Computed values

When Cd0.2Zn0.8Se (alloy, zincblende, F-43m) is measured, the band gap is 2.37 eV (film, 300 K, spectroscopic ellipsometry). LDA gives CdZn4Se5 (100) [I-4m2] (6.2 Å thick film) a calculated energy gap of 1.6 eV.
Experiment gives bulk GeO2 (rutile, P42/mnm) a band gap of 4.6 eV. HSE06@PBE predicts that rutile GeO2 (100) [P42/mnm] (6.7 Å thick film) has a calculated energy gap of 3.8 eV.